Calculated properties

- cubic BaTaO3 (Pm-3m): DFT (PBEsol) bulk modulus 195 GPa
- hexagonal MoGa2 (P6_3/mmc): PET-MAD-S 1.6 (machine-learned potential) bulk modulus 137 GPa
- tetragonal titanium orthosilicate (I-4): rigid-ion Morse (force field) bulk modulus 109 GPa
- tetragonal IrRuCo2 (P4/mmm): PET-OMat-S (machine-learned potential) bulk modulus 224 GPa
- monoclinic ordered In0.2Al0.8Sb (Cm): PET-OMat-S (machine-learned potential) bulk modulus 46 GPa
- trigonal MnFe2 (P-3m1): MEAM (force field) bulk modulus 147 GPa
- trigonal InGaNAs (P3m1): MACE-MPA-0 (machine-learned potential) bulk modulus 77 GPa
- rhombohedral CaAgScN2 (R3m): PET-MAD-S 1.6 (machine-learned potential) bulk modulus 86 GPa
- CaCdSi2O6 (C2/c): DFT (PBEsol) bulk modulus 96 GPa
- RhCo2Ni (P3m1): MACE-MPA-0 (machine-learned potential) bulk modulus 213 GPa
- TiSn2HfO8 (P-1): MACE-MPA-0 (machine-learned potential) bulk modulus 191 GPa
- ScIn2AlO6 (R3): MACE-MPA-0 (machine-learned potential) bulk modulus 170 GPa
- cubic hafnium oxide (Pa-3): DFT (PBEsol) bulk modulus 250 GPa [lab value: HfO2 (PbCl2 type, Pnma): bulk modulus 340 GPa]
- trigonal CaMg2As2 (P-3m1): DFT (r2SCAN) bulk modulus 55 GPa
- rhombohedral ordered Si0.5Ge0.125Sn0.375 (R3m): PET-MAD-S 1.6 (machine-learned potential) bulk modulus 60 GPa
- Rh (Fm-3m): GFN1-xTB (tight binding) bulk modulus 194 GPa [lab value: bulk modulus 270.4 GPa (measurement temperature between 1 and 300 K)]
- CuPt-ordered Al0.5Ga0.5As: MACE-MPA-0 (machine-learned potential) bulk modulus 74 GPa
- trigonal Sc2GaN3 (P-3m1): SevenNet-0 (machine-learned potential) bulk modulus 205 GPa
- trigonal ordered Hf0.25Zr0.75N (P-3m1), P-3m1 order with 25% unlike pairs: PET-OMAD-S (machine-learned potential) bulk modulus 230 GPa
- bct tin (I4/mmm): PET-MAD-S 1.6 (machine-learned potential) bulk modulus 48 GPa [lab value: bulk modulus 56.65 GPa (body-centered tetragonal, high-pressure phase, extrapolated to zero pressure, diamond anvil XRD)]
- cubic LaIn3 (Pm-3m): CHGNet 0.3.0 (machine-learned potential) bulk modulus 45 GPa
- MnCu3 (Pm-3m): DFT (PBE) (remark: not the ground state) bulk modulus 123 GPa
- HfTiVN3 (I4mm): PET-OMat-S (machine-learned potential) bulk modulus 248 GPa
- TaNb2CN2 (P-6m2): MACE-MPA-0 (machine-learned potential) bulk modulus 327 GPa
- trigonal ordered Sn0.2Si0.8C (P3m1): SevenNet-l3i5 (machine-learned potential) bulk modulus 204 GPa
- tetragonal Cd3SeTe2 (I-4m2): DFT (PBEsol) bulk modulus 45 GPa
- germanium-I: DFT (PBEsol) bulk modulus 67 GPa [lab value: bulk modulus 77 GPa (298 K)]
- monoclinic H2CdGeO4 (Pm): MACE-MPA-0 (machine-learned potential) bulk modulus 109 GPa
- orthorhombic ordered AlP0.25As0.75 (Pmm2): GFN1-xTB (tight binding) bulk modulus 69 GPa
- Mg2Zn3Se5 (R3m): AM05 bulk modulus 53 GPa
- tetragonal ordered CdTe0.5S0.5 (P4/mmm): DFT (r2SCAN) bulk modulus 65 GPa
- L12 AuCu3 (Pm-3m), on the lattice of PdCu3: PET-OMAD-S (machine-learned potential) bulk modulus 202 GPa [lab value: unstrained AuCu3 (Pm-3m): bulk modulus 152 GPa]